Benchmark for Re2O5(SO4)2 (Pba2)

Volume
- calculated, r2SCAN+rVV10: 13.86 Å³/atom
- measured: 14.13 Å³/atom (153 K, diffraction)